Simulation summary

Within AM05, C4TaTiV2 (No. 10) (superlattice, 1/1 stacking) (remark: doubtful: the average over energy may be far from the value at the Fermi level itself, and can even change the other way) is found to have a DOS near EF (about ±0.4 eV) of 0.428 states/eV per atom. L21 Co2SnTi was studied in PBEsol, where its unit cell dimension a equals 6.005 Å, its crystal density equals 8.726 g/cm3, its avg. NN distance rNN equals 2.600 Å and its average nearest-neighbor distance around Ti (CN = 8) equals 2.600 Å. In experiments on it, a = 6.07 Å (L2_1 full Heusler) and the density is 8.49 g/cm³ (AlCu2Mn type, X-ray density). Within PET-MAD-S 1.6 (machine-learned potential), Y2Ag2MgSn (P3m1) (1 + 1 superlattice) is found to have a bulk modulus B0 of 63 GPa. Bi2GdLaPt2 (No. 115) (superlattice, 1/1 stacking) was studied in r2SCAN, where its computed VBM–CBM gap equals 0.00 eV. CoHfNi (No. 115) (superlattice, 2/2 stacking) was studied in optB88-vdW (remark: doubtful: it includes the strain energy of another functional's geometry), where its E_f equals -0.44 eV atom⁻¹. Within PBE+D3(BJ), a two-dimensional crystal of Bi2MnTe4 (parallel bilayer, Te-on-Te stacking) is found to have an ionisation energy of 4.53 eV. C2N2Nb2TaV (No. 6) (superlattice, 1/1 stacking) was studied in MACE-MPA-0 (machine-learned potential), where its bulk modulus B0 equals 318 GPa. Within r²SCAN+rVV10, a sheet of WSSe (remark: doubtful) is found to have an EA of 4.05 eV. Hf2Zn (I4/mmm) was studied in LDA (remark: doubtful: it includes the strain energy of another functional's geometry), where its E_f equals -0.15 eV atom⁻¹. Within PET-OMat-S (machine-learned potential), Ru2ZnSn (P4/mmm) is found to have a bulk modulus B0 of 173 GPa. CoFeNi (No. 26) (superlattice, 2/2 stacking) was studied in PBE, where its volume equals 11.1 Å³/atom. Within optB86b-vdW, a two-dimensional crystal of hafnium diselenide (HfSe2) (parallel bilayer, Se-on-Se stacking) is found to have an ionisation energy of 6.26 eV. Within PBEsol, Co2O2SeTeZn2 (No. 156) (superlattice, 2/2 stacking) is found to have a spin polarization ratio near the Fermi energy of -77.80 % and a largest on-site spin moment of 2.344 μ_B. Within HSEsol, a sheet of MoSSe (two layers, turned 180°, S over a hollow) is found to have a computed VBM–CBM gap of 1.44 eV. A two-dimensional crystal of GaInSeTe was studied in rev-vdW-DF2 (remark: doubtful), where its EA equals 4.64 eV. A sheet of VTe2 (two layers, turned 180°, Te over V) was studied in PBE, where its work function Φ equals 4.87 eV. Within SevenNet-l3i5 (machine-learned potential), GaAlO3 (Cm) is found to have an E_f of -2.42 eV atom⁻¹. Within GFN1-xTB (tight binding), ordered GaAs0.5P0.5 (No. 115) (superlattice, 2/2 stacking) is found to have a volume of 23.2 Å³/atom. Within PBE, Fe2NRh2 (No. 123) is found to have a DOS near EF (about ±0.4 eV) of 1.006 states/eV per atom, a spin polarization ratio near the Fermi energy of -19.58 % and a largest on-site spin moment of 2.660 μ_B. Within LDA, a two-dimensional crystal of MoSeTe (bilayer, 180° twist, Te on top of Se) is found to have a computed lowest direct bandgap of 0.853 eV. Within PBE+D3(BJ), a two-dimensional crystal of yttrium monochloride (YCl) (bilayer, parallel stacking, Cl over Y) is found to have a bilayer binding energy of 0.232 J/m2. Within PBE, CoIrRu2 (No. 139) is found to have a volume of 13.2 Å³/atom. Within PBEsol, AlInN3Sc (No. 156) is found to have an E_f of -1.01 eV atom⁻¹. A two-dimensional crystal of PtSSe (bilayer, parallel stacking, Se over S) was studied in PBE+D3(BJ) (remark: doubtful), where its EA equals 5.34 eV.